DFT results

DFT-r2SCAN run on ZrAg5Ga (P4/mmm) finished: ΔEf = 0.16 eV/atom
DFT-HSE06 run on LiMnO2 (P2/c) (remark: doubtful: it includes the strain energy of another functional's geometry) finished: ΔEf = -2.04 eV/atom; vs lab value: LiMnO2 (Pmmn): formation enthalpy -839.4 kJ/mol, or -2.175 eV/atom (powder, 300 K)